First-principles data

Nb2Pt (I4/mcm), ε_biax = -1.6% in the (001) plane / PBEsol / mean atomic volume: 17 A^3/atom
KCaBN2 (I-4m2) / LDA / mean atomic volume: 19 A^3/atom
trigonal Se (P3121) / r²SCAN+rVV10 / mean atomic volume: 27 A^3/atom [measured: volume = 26.10 Å³/atom (diffraction)]
Ga3P2As (I-4m2) / PET-OMat-S (machine-learned potential) / mean atomic volume: 22 A^3/atom
Ga3AlP2Sb2 (P3m1), under uniaxial strain of +2% in the [11-20] direction / HSE06 / mean atomic volume: 25 A^3/atom
B2 CoGa / LAK / mean atomic volume: 12 A^3/atom [measured: volume = 11.98 Å³/atom (diffraction)]
Mo2WB2 (P4/mbm) / PET-MAD-S 1.6 (machine-learned potential) / mean atomic volume: 11 A^3/atom
GeSi2 (I-4m2) / GFN1-xTB (tight binding) / mean atomic volume: 23 A^3/atom
CdBr2 (R-3m) / rVV10 / mean atomic volume: 29 A^3/atom
TiAu3 (Pm-3m) / HSE06 / mean atomic volume: 18 A^3/atom
Hf3N4 (C2/m), ε_biax = -1.5% in the (001) plane / vdW-DF2 / mean atomic volume: 14 A^3/atom [measured: unstrained Hf3N4 (I-43d): volume = 10.75 Å³/atom (diffraction)]
MgSe (R3m) / PBEsol / mean atomic volume: 26 A^3/atom
KRbTlI3 (C2/c) / PET-MAD-S 1.6 (machine-learned potential) / mean atomic volume: 46 A^3/atom
V2SiO5 (I4_1/amd), under uniaxial strain of -3% in the [001] direction / PBEsol / mean atomic volume: 11 A^3/atom
Pb4SeS2Te (C2/m) / PET-MAD-S 1.6 (machine-learned potential) / mean atomic volume: 29 A^3/atom
Zr2MgAl (Pmmm) / SCAN / mean atomic volume: 20 A^3/atom
La2ZnGa3Al4 (P-4m2) / r²SCAN+SOC / mean atomic volume: 20 A^3/atom
Na2CaGeCl6 (R3), -1.5% biaxial strain in the (0001) plane / vdW-DF-C09 / mean atomic volume: 25 A^3/atom
Zr3Bi (P6_3/mmc) / PBEsol / mean atomic volume: 22 A^3/atom
CsCl-type BaTe, ε_biax = -1% in the (001) plane / r2SCAN / mean atomic volume: 37 A^3/atom [measured: unstrained BaTe (Fm-3m): volume = 42.62 Å³/atom (diffraction)]
Sr2ZrAlO6 (Fm-3m) / LDA / mean atomic volume: 12 A^3/atom
Cd3ZnSe4 (R3m) / PET-OMat-S+D3(BJ) (machine-learned potential) / mean atomic volume: 27 A^3/atom
Zr2CoNi (P2_1/m), ε_biax = +1% in the (001) plane / HISS / mean atomic volume: 16 A^3/atom
CsBaF3 (R3c) / PET-MAD-S 1.6 (machine-learned potential) / mean atomic volume: 25 A^3/atom
PtSSe (P-3m1) / LDA (remark: doubtful: it relaxed to a cell whose proportions differ from the given one's by over 8%) / mean atomic volume: 18 A^3/atom
TiNb2Mn3 (P4/mmm), under uniaxial strain of -0.5% in the [100] direction / PBEsol / mean atomic volume: 13 A^3/atom
Nb3In (Cmcm) / PBEsol / mean atomic volume: 18 A^3/atom [measured: Nb3In (Pm-3n): volume = 18.64 Å³/atom (diffraction)]
GaAl3N2Sb2 (Cmm2) / PBEsol / mean atomic volume: 19 A^3/atom
SrCaPb2O6 (Pmc2_1) / HSE06 / mean atomic volume: 14 A^3/atom
Cs2PtH6 (Fm-3m) / mBEEF / mean atomic volume: 21 A^3/atom
PtPdIn (C2/m) / PBEsol / mean atomic volume: 16 A^3/atom
Mg4CdZnO6 (P-3m1), under uniaxial strain of -0.8% in the [0001] direction / PBEsol / mean atomic volume: 10 A^3/atom